{"formula": "TaSi3C2Ge2", "sg": "Cm", "xc": "PBEsol", "density of states N(E) averaged over approximately EF ± 0.2 eV [states/eV per atom]": 0.195}
{"formula": "Al₃InP₄", "sg": "No. 160", "case": "(10-10) in-plane biaxial strain of +1.5%", "xc": "PBE", "electron band mass [m_e]": 0.36}
{"formula": "natisite-type TiLi₂GeO₅", "case": "P = 5 GPa", "xc": "rigid-ion Morse (force field)", "remark": "doubtful: it relaxed to a cell whose proportions differ from the given one's by over 8%", "volume [Å3/atom]": 10}
{"formula": "MoWSe₄", "sg": "No. 187", "xc": "optB88-vdW", "C33 [GPa]": 46.28, "C44 [GPa]": 11.47, "ν_VRH": 0.239}
{"formula": "TaAl₃O₇", "sg": "No. 20", "xc": "PBEsol", "remark": "without LO-TO splitting", "highest Γ-point phonon frequency [1/cm]": 978}
{"formula": "SnZnO2", "sg": "P4mm", "xc": "HSE06@PBE", "calculated bandgap energy [eV]": 2.3}
{"formula": "Ca3Fe2O6", "sg": "I4/mmm", "xc": "PBE+U", "largest atomic spin magnetic moment [μB]": 4.130}
{"formula": "HgGaAl4Se8", "sg": "F-43m", "xc": "PET-OMat-S (machine-learned potential)", "volume [Å3/atom]": 24}
{"formula": "CoMnB₈", "sg": "No. 10", "case": "(001) in-plane biaxial strain of +3%", "xc": "rSCAN", "net spin moment [μB/atom]": 0.2}
{"formula": "lonsdaleite germanium", "case": "uniaxial strain ε = +1% along [11-20]", "xc": "PET-OMAD-S (machine-learned potential)", "lowest optical phonon frequency at Γ (imaginary shown as negative) [1/cm]": 55.99}
{"formula": "LiCdCoF6", "sg": "P-31c", "case": "spins ferromagnetic", "xc": "PBEsol", "volume [Å3/atom]": 12}
{"formula": "AlInSbAs", "sg": "No. 160", "xc": "PET-MAD-S 1.6+D3(BJ) (machine-learned potential)", "volume [Å3/atom]": 28}
{"formula": "NbVSe5", "sg": "Cm", "xc": "r2SCAN", "remark": "doubtful: it includes the strain energy of another functional's geometry", "formation energy per atom [eV/atom]": -0.5}
{"formula": "WMoSSe3", "sg": "P3m1", "case": "-1.5% biaxial strain in the (0001) plane", "xc": "PBE+D3(BJ)", "volume [Å3/atom]": 19}
{"formula": "Sn₄Ge₉Pb₃", "sg": "No. 156", "xc": "PBEsol", "mass density [g cm⁻³]": 6.296, "mean distance to the closest neighbouring atom [Å]": 2.612, "cell length a [Å]": 4.290, "unit-cell parameter c [Å]": 28.95, "mean Pb-site bond distance (CN = 4) [Å]": 2.761}
{"formula": "spinel cobalt ferrite", "sg": "No. 227", "measured": "saturation moment per atom = 0.529 μB (spinel)", "xc": "LDA", "remark": "doubtful: the run may have ended in a false, metastable or unconverged electronic or spin state", "net spin moment [μB/atom]": 0.7}
{"formula": "thallium chloride (TlCl)", "sg": "No. 225", "measured": "TlCl (Pm-3m): shear modulus = 9 GPa, Young's modulus = 24 GPa, Poisson's ratio = 0.33", "xc": "PBE", "remark": "doubtful", "G_VRH [GPa]": 7.07, "Hill-averaged Young's modulus [GPa]": 18.89, "C11 [GPa]": 38.26, "C12 [GPa]": 9.65, "C44 [GPa]": 4.22, "ν_VRH": 0.336}
{"formula": "AlZr₂", "sg": "No. 140", "measured": "a = 6.854, c = 5.501 Å (powder, X-ray diffraction); AlZr2 (phase not stated): density = 5.654 g/cm³ (X-ray density)", "xc": "PBEsol", "cell length a [Å]": 6.785, "unit-cell parameter c [Å]": 5.319, "mass density [g cm⁻³]": 5.681, "mean distance to the closest neighbouring atom [Å]": 2.818, "min. Zr–1NN distance [Å]": 2.898, "maximum first-shell bond length around zirconium [Å]": 3.649}
{"formula": "wurtzite zinc sulfide", "sg": "No. 186", "measured": "band gap = 3.91 eV (2H, 2 K, gap at Gamma)", "xc": "TPSS", "calculated bandgap energy [eV]": 2.5}
{"formula": "Ta5TiC3Si3", "sg": "Cm", "xc": "SCAN", "remark": "doubtful: it includes the strain energy of another functional's geometry", "formation energy per atom [eV/atom]": -0.4}
{"formula": "Cd₈Cr₄Lu", "sg": "No. 139", "xc": "PBE", "largest atomic spin magnetic moment [μB]": 3.480}
{"formula": "AlScYN₃", "sg": "No. 107", "xc": "PBEsol", "volume [Å3/atom]": 12}
{"formula": "InZn₂Sc₃O₈", "sg": "No. 8", "case": "(010) in-plane biaxial strain of +1%", "xc": "PBE", "cell length a [Å]": 18.05, "b-axis length [Å]": 3.378, "unit-cell parameter c [Å]": 6.005, "mass density [g cm⁻³]": 4.638, "mean distance to the closest neighbouring atom [Å]": 2.052, "min. Zn–1NN distance [Å]": 2.000}
{"formula": "Cd₃PBi", "sg": "No. 67", "xc": "PBE", "mass density [g cm⁻³]": 6.976, "mean distance to the closest neighbouring atom [Å]": 2.749, "cell length a [Å]": 7.859, "b-axis length [Å]": 10.76, "unit-cell parameter c [Å]": 6.498, "mean Bi-site bond distance (CN = 6) [Å]": 3.160}
{"formula": "AlInSb₂", "sg": "No. 115", "case": "(001) in-plane biaxial strain of -2.25%", "xc": "LDA", "strain energy [meV/atom]": 7.465, "mean in-plane normal stress in the tension-positive convention [GPa]": -1.743}
{"formula": "Pb₃SiS₈", "sg": "No. 166", "case": "(0001) in-plane biaxial strain of +1.6%", "xc": "LDA", "volume [Å3/atom]": 24}
{"formula": "YScSi2O7", "sg": "C2", "case": "+2% biaxial strain in the (010) plane", "xc": "PBEsol", "remark": "doubtful", "strain energy [meV/atom]": 7.750}
{"formula": "CuCrO2", "sg": "C2/m", "case": "on the lattice of PdCrO2", "measured": "unstrained CuCrO2 (R-3m): ordered moment = 2.8 μB (single crystal, for Cr, 5 K, neutron diffraction)", "xc": "PBE", "largest atomic spin magnetic moment [μB]": 2.607}
{"formula": "Na2KTe3", "sg": "P-62m", "xc": "SevenNet-l3i5 (machine-learned potential)", "lowest optical phonon frequency at Γ (imaginary shown as negative) [1/cm]": 26.94}
{"formula": "ZrTiO4", "sg": "I-4m2", "measured": "ZrTiO4 (Pbcn): refractive index = 2.2 (film, at 500 nm)", "xc": "LDA", "mean electronic dielectric constant ε∞": 5.615, "static refractive index n(0) averaged over directions": 2.369, "Δn (ne − no)": -0.156}
{"formula": "Mg5ZnO6", "sg": "C2/m", "case": "+1.5% shear strain between [001] and [010]", "xc": "PBEsol", "harmonic average of the effective mass of holes over crystal directions [m_e]": 1.682, "strain energy [meV/atom]": 0.569, "τ [GPa]": 1.296}
{"formula": "TaMn3Zn4", "sg": "Cmmm", "case": "-0.75% biaxial strain in the (100) plane", "xc": "PBEsol", "volume [Å3/atom]": 13}